Simulation summary

Formula	Symmetry	System	Method	Remark	Result	lab value
(10-10) hexagonal close-packed lead surface	-	9.0 Å film	DFT (r2SCAN)	-	surface energy 0.35 J/m2	Pb (Fm-3m): mean surface energy = 0.56 J/m² (generally measured just below melting point)
WMoS3Se	-	Sc substituting for Mo in a sheet, 16.7% Sc	DFT (PBEsol)	doubtful	work function 5.73 eV	-
(110) tetragonal Ni2Cu3 surface	I4/mmm	5.3 Å film	SevenNet-l3i5 (machine-learned potential)	-	surface energy 1.71 J/m2	-
(110) tetragonal NbNO surface	I41md	7.0 Å film	MACE-MPA-0 (machine-learned potential)	-	surface energy 1.24 J/m2	-
Hf2SSe2Te	P3m1	neutral S-on-Hf antisite (next to 3 Se and 3 Te), 24-atom cell	PBE+D3(BJ)	-	density of states within about 0.4 eV of the Fermi level 0.170 states/eV per atom	-
MoSi2-type Hf2Cu	I4/mmm	neutral Hf-on-Cu antisite, under -0.8% of biaxial strain in the (001) plane, 27-atom cell	DFT (PBEsol)	-	mean outward shift of the defect site's first shell of neighbours 0.031 Å; largest shift of a host atom 0.074 Å	-
tetragonal Ni2FePt	P4/mmm	-	DFT (PBEsol)	-	density of states within about 0.4 eV of the Fermi level 0.909 states/eV per atom; spin polarisation near the Fermi level -48.57 %; largest spin moment on one atom 2.989 μB; energy of mixing from NiFe and NiPt in the P4/mmm structure -80.91 meV/atom	-
cubic Laves phase HfZn2	-	neutral Hf vacancy (V(Hf)), 24-atom cell	DFT (PBE)	-	mean outward shift of the defect site's first shell of neighbours -0.023 Å; largest shift of a host atom 0.189 Å	-
tetragonal Mn2PdNi	P4/mmm	-	PET-OMat-S (machine-learned potential)	-	bulk modulus 132 GPa	-
tetragonal HfZrGe2O8	I-4	-	MACE-MPA-0+D3(BJ) (machine-learned potential)	-	formation energy -2.82 eV/atom	-
(110) zinc-blende indium phosphide surface	-	8.3 Å film	HSE06@PBE	-	ionization potential 5.61 eV	ionisation energy = 5.85 eV ((110) face, photoemission)
orthorhombic Si3Ge	Imm2	C atom occupying a Ge lattice site (C(Ge)), 1 in 8	rSCAN	doubtful: it includes the strain energy of another functional's geometry	substitution energy 1.84 eV	-
antifluorite Mg2Sn	Fm-3m	(111) surface, 7.9 Å film	SevenNet-0 (machine-learned potential)	-	surface energy 0.48 J/m2	-
Rb2SbCl6	Fm-3m	(111) surface, 17.5 Å film	DFT (PBEsol)	-	density of states within about 0.2 eV of the Fermi level 0.360 states/eV per atom	-
(100) monoclinic Ga2Al3Sb5 surface	C2	19.4 Å film	HSE06@PBE	-	calculated smallest direct gap 0.973 eV	-
(111) fcc copper surface	-	22.7 Å film	DFT (PBEsol)	-	work function 4.93 eV	work function = 4.86 eV (single crystal, (111) face, photoelectric)
(11-20) trigonal Ge3Sn surface	P3m1	8.3 Å film, hydrogen-capped	PBEsol+D3(BJ)	-	electron affinity 3.50 eV	-
Heusler TiFe2Sn	Fm-3m	Nb substituting for Ti, 25% Nb	DFT (PBEsol)	-	density of states within about 0.4 eV of the Fermi level 0.521 states/eV per atom; spin polarisation near the Fermi level 26.30 %; largest spin moment on one atom 0.171 μB	-
tetragonal V2CoNiGe2	P-4m2	-	DFT (r2SCAN)	doubtful	density of states within about 0.4 eV of the Fermi level 0.486 states/eV per atom; spin polarisation near the Fermi level 83.97 %	-
CuPt-type InAlP2	-	neutral P-on-Al antisite (P(Al)), 28-atom cell, from the pure elements	optB88-vdW	doubtful: it includes the strain energy of another functional's geometry	formation energy 3.05 eV	-
CaF2	-	(111) film, about 9 Å thick, with Cl for the outermost F	DFT (r2SCAN)	-	electron affinity 2.86 eV	-
orthorhombic TiNbNi2Al4	Pmm2	-	RPBE	-	volume 15.0 Å³/atom	-
orthorhombic NiGe	Pnma	-	DFT (LDA)	-	volume 12.7 Å³/atom	volume = 13.40 Å³/atom (diffraction)
(010) orthorhombic titanium monosilicide surface	Cmmm	12.6 Å film	PET-OMAD-S (machine-learned potential)	-	surface energy 1.27 J/m2	-